Formula; Symmetry; Case; measured; Functional; Remark; Result
W2GeSi3; Cmmm, no. 65; -; -; SevenNet-0 (machine-learned potential); -; V/N 14 Å³ per atom
Sr2GaSbO6; I4/m; (100) surface, 8.3 Å film; -; r²SCAN; -; "average nearest-neighbor distance 2.016 Å; slab thickness between the outermost nuclei 7.773 Å; minimum distance between any two atoms 1.798 Å"
Zr4PtZn; C2/m; (100) surface, 21.4 Å film; -; LDA; -; density of states within about 0.2 eV of the Fermi energy 1.009 states/eV per atom
Ga2SbAs; P-4m2, no. 115; neutral Ga vacancy (V_Ga) (next to 2 As and 2 Sb), 24-atom supercell; -; LDA; -; "mean radial displacement of the defect's first coordination shell (positive outward) -0.430 Å; greatest distance moved by any host atom 0.571 Å"
PdPtSi2; Pmc2_1, no. 26; (010) slab, 6.0 Å thick; -; WC; -; density of states within about 0.2 eV of the Fermi energy 0.471 states/eV per atom
AlGaInAs3; -; (100)-oriented film, ~8 Å thick ({100} of the parent tetragonal lattice), outermost As replaced by Sb; -; PBEsol; -; electron affinity 4.0 eV
Al3Ni3Zr2Hf; Amm2, no. 38; (010) slab, 17.7 Å thick; -; PBE; -; calculated band gap 0.0 eV
Ni5Te8; P-3m1, no. 164; -; -; PET-OMat-S (machine-learned potential); -; "shear modulus (VRH average) 28.68 GPa; E_Hill 74.23 GPa; elastic tensor component C11 116.2 GPa; elastic tensor component C12 45.55 GPa; elastic tensor component C13 40.72 GPa; elastic tensor component C33 71.45 GPa"
Al2GaAsSb2; P3m1, no. 156; -; -; PBE; -; lowest optical phonon frequency at Γ (imaginary shown as negative) 45.08 cm^-1
SnPt2Si; Pmn2_1, no. 31; (100) slab, 3.6 Å thick; -; r²SCAN; doubtful; density of states within about 0.2 eV of the Fermi energy 0.569 states/eV per atom
GaAl4As5; Imm2; (100) surface, 4.0 Å film; -; HSE06@PBE; -; calculated minimum direct band gap 2.523 eV
W3NbSe8; Pmm2, no. 25; neutral Se vacancy (V_Se) (site 2 of 4), 24-atom supercell; -; LDA; doubtful; density of states within about 0.4 eV of the Fermi energy 0.194 states/eV per atom
AlGaSb2; Pm, no. 6; neutral antisite Sb on the Ga sublattice (Sb_Ga) (site 2 of 3), 24-atom supercell, elemental reference states; -; PET-MAD-S 1.6+D3(BJ) (machine-learned potential); -; formation enthalpy 1.7 eV
Hf2SSe2Te; P3m1, no. 156; I substitutional on Se (I_Se) (site 2 of 2), 5.56% I substitution; -; r2SCAN+D3(BJ); doubtful; density of states within about 0.4 eV of the Fermi energy 0.154 states/eV per atom
tungsten digermanide (WGe2); I4/mmm, no. 139; (100) slab, 10.0 Å thick; -; PBE; -; surface formation energy 1.9 J/m2
wurtzite GaSb; P63mc; (11-20) surface, 10.7 Å film; -; SevenNet-0 (machine-learned potential); -; surface formation energy 0.3 J/m2
Zr2HfN3; P-3m1, no. 164; (10-10) slab, 5.5 Å thick; -; vdW-DF-C09; -; E_vac − E_F 3.4 eV
Cr3NbC4; C2/m, no. 12; -; -; PET-OMat-S (machine-learned potential); without LO-TO splitting; highest-frequency Γ mode without LO–TO splitting 693 cm^-1
Ag; Fm-3m; (111) surface, 4.8 Å film; work function = 4.6 eV (single crystal, (111) face, UPS secondary electron cutoff); PBE; -; E_vac − E_F 4.5 eV
Mn3Mg2O8; C2/m, no. 12; -; -; revPBE; -; maximum spin magnetic moment on a single atom 2.433 μ_B
Sr2NI; R-3m; (11-20) surface, 4.0 Å film; -; PBEsol; -; ionization potential (IP) 2.9 eV
MoWO6; P4mm, no. 99; neutral O vacancy (V_O) (next to 1 W), 32-atom supercell; -; PBE; doubtful; "total spin moment per cell 0.439 μ_B; maximum spin magnetic moment on a single atom 0.060 μ_B"
delafossite CoPtO2; -; neutral O vacancy (V_O), 28-atom supercell; -; PBEsol; -; "mean radial displacement of the defect's first coordination shell (positive outward) -0.094 Å; greatest distance moved by any host atom 0.165 Å"
NiPdGe; Pmn2_1, no. 31; (100) slab, 7.8 Å thick; -; PBEsol; -; "average nearest-neighbor distance 2.406 Å; slab thickness between the outermost nuclei 6.291 Å; minimum distance between any two atoms 2.335 Å"
Ga2In2PSb3; R3m, no. 160; S substitutional on Sb (S_Sb) (next to 4 Ga), 8.33% S substitution; -; vdW-DF-cx; -; density of states within about 0.4 eV of the Fermi energy 0.105 states/eV per atom
Ga4TeSe3; P3m1, no. 156; neutral Ga vacancy (V_Ga) (site 3 of 4), 32-atom supercell, elemental reference states; -; MACE-MPA-0+D3(BJ) (machine-learned potential); -; formation enthalpy 2.2 eV
CdPbTe2; R-3m, no. 166; (11-20) slab, 8.8 Å thick; -; PBE; -; electron affinity 4.1 eV
PdZnAl4; I422; (100) surface, 6.2 Å film; -; LDA; doubtful: it includes the strain energy of another functional's geometry; surface formation energy 1.3 J/m2
Sr2HfSnO6; P4/m; -; -; PBE0@PBE; -; calculated band gap 6.1 eV
InScZnO4; R3m; (11-20) surface, 5.1 Å film; -; PBE; -; electron affinity 3.3 eV
KInTe2; I4/mcm; -; a = 8.52, c = 7.39 Å (diffraction); PBEsol; -; "a 8.535 Å; c 7.254 Å; mass density 5.143 g/cm3; average nearest-neighbor distance 3.020 Å; mean In–neighbor distance (4 nearest neighbors) 2.818 Å"
PtIrTi2Si4; Pm, no. 6; Sc substitutional on Ti (Sc_Ti) (site 2 of 2), 12.5% Sc substitution; -; PBE; -; "a 4.683 Å; unit-cell parameter b 3.863 Å; c 6.546 Å; average distance from the impurity site to the 7 nearest atoms 2.693 Å; per-atom volume change ΔV/V_0 1.104 %"